DFT results

We ran GGA-PBEsol on ZrGe3O8 [C222] (-2% biaxial strain in the (100) plane) and found that its direction-averaged hole mass m$_h$ (harmonic mean) is 2.342 m₀, its strain energy is 7.299 meV/atom and its average in-plane stress (tensile positive) is -4.925 GPa.

We ran GGA-PBEsol on MgPbZr2S6 [Pmm2] (+1% biaxial strain in the (100) plane, other dimensions held) and found that its strain energy is 1.476 meV/atom and its average in-plane stress (tensile positive) is 0.854 GPa.

We ran GGA-PBE on Rb$_2$Pd$_3$Te$_4$ [Fddd, #70] (+1% strain applied along the [100] axis) and found that its electron effective mass is 0.57 m₀.

When InAl$_2$AsSb$_2$ [P3m1, #156] is calculated with PET-OMAD-S (machine-learned potential), the elastic stiffness c44 is 23.27 GPa, the Voigt-Reuss-Hill Poisson ratio ν$_{VRH}$ is 0.285, the empirically predicted hardness H$_V$ is 3.795 GPa, the longitudinal wave velocity of the polycrystalline aggregate is 4.216 km/s, the aggregate shear-wave velocity V$_S$ is 2.312 km/s and the Debye temperature derived from elastic moduli is 250.7 K.

We ran rev-vdW-DF2 on tungsten trisulfide [P6/mmm, #191] (remark: doubtful: it includes the strain energy of another functional's geometry) and found that its ΔE$_f$ is -0.10 eV atom⁻¹.

Experimentally, AgBr (Fm-3m) has a volume of 24.04 Å³/atom (diffraction). When wurtzite silver bromide is calculated with GGA-PBE, the atomic volume is 32.3 Å³/atom.

We ran PBE+U on Gd$_2$GeSi$_3$ [Pnma, #62] and found that its net spin moment is 0.00 μB per atom.

Experimentally, unstrained Si3N4 (Fd-3m) has a band gap of 5.05 eV. We ran PBE+D3(BJ) on willemite-II silicon nitride ((111)-plane biaxial strain: -0.5%) and found that its calculated minimum direct band gap is 4.235 eV.

When Mn$_2$PtNi$_9$ [P4/mmm, #123] is calculated with MACE-MPA-0 (machine-learned potential) (remark: without LO-TO splitting), the highest-frequency Γ mode without LO–TO splitting is 254 cm-1.

When ZrHfO$_4$ [C2, #5] is calculated with GW (G₀W₀@PBE), the calculated band gap E$_g$ is 6.37 eV.

When Hf$_2$TiSiO$_8$ [I$\bar{4}$m2, #119] (+1.2% strain applied along the [110] axis) is calculated with HSE03, the calculated minimum direct band gap is 5.269 eV.

We ran GGA-PBEsol on a sheet of platinum diselenide (+0.5% in-plane uniaxial strain perpendicular to the shortest lattice vector) (remark: without LO-TO splitting) and found that its highest-frequency Γ mode without LO–TO splitting is 230 cm-1.

We ran PET-OMAD-S (machine-learned potential) on Ga2AlP3 [P3m1] (+2% uniaxial strain along [0001]) and found that its strain energy is 3.413 meV/atom and its tension-positive uniaxial stress is 2.740 GPa.

We ran SevenNet-l3i5+D3(BJ) (machine-learned potential) on InGaO$_3$ [Cm, #8] (+0.75% shear, axes [010] and [100]) and found that its strain energy is 0.067 meV/atom and its shear component of the stress tensor is 0.240 GPa.

In experiments on unstrained Mo2S3 (P21/m), the volume is 16.48 Å³/atom (diffraction). We ran PET-OMat-S (machine-learned potential) on molybdenum sesquisulfide [P2$_1$/m, #11] ((100)-plane biaxial strain: +1.2%) and found that its atomic volume is 16.9 Å³/atom.

When Pb4SSeTe2 [R3m, no. 160] ((0001) plane strained biaxially by +1%) is calculated with DFT-LDA (remark: doubtful: the gap is so narrow that the bands may be inverted), the electron effective mass is 0.11 m₀.

When AgAlGe$_2$O$_6$ [R$\bar{3}$, #148] is calculated with SevenNet-0 (machine-learned potential) (remark: without LO-TO splitting), the highest-frequency Γ mode without LO–TO splitting is 611 cm-1.

When HfO2 (phase not stated) is measured, the Poisson's ratio is 0.25 (bulk value). When hafnium oxide [P4$_2$/nmc, #137] is calculated with WC, the elastic stiffness c33 is 332.9 GPa, the elastic stiffness c44 is 18.47 GPa and the Voigt-Reuss-Hill Poisson ratio ν$_{VRH}$ is 0.357.

We ran GGA-PBE on Al$_2$AsSb [P$\bar{4}$m2, #115] (+1% strain applied along the [110] axis) (remark: without LO-TO splitting) and found that its highest-frequency Γ mode without LO–TO splitting is 348 cm-1.

We ran GGA-PBEsol on Mg$_2$SnSiP$_4$ [I$\bar{4}$, #82] and found that its calculated minimum direct band gap is 1.577 eV.

We ran r²SCAN on IrO2 [P42/mnm] and found that its density of states within about 0.2 eV of the Fermi energy is 0.485 states/eV per atom, its G$_{VRH}$ is 104.6 GPa, its modulus of elasticity (Hill average) is 280.9 GPa, its elastic stiffness c11 is 333.3 GPa, its elastic stiffness c12 is 279.4 GPa and its elastic stiffness c13 is 214.1 GPa.

We ran vdW-DF on Rb2AgAsO4 [P21/m] (remark: doubtful) and found that its direction-averaged hole mass m$_h$ (harmonic mean) is 1.998 m₀.

We ran GGA-PBEsol on InAlO$_3$ [R3c, #161] ((0001)-plane biaxial strain: +1.5%) and found that its strain energy is 6.147 meV/atom and its average in-plane stress (tensile positive) is 6.612 GPa.

When CoPd [R$\bar{3}$m, #166] is calculated with MEAM (force field), the atomic volume is 13.2 Å³/atom.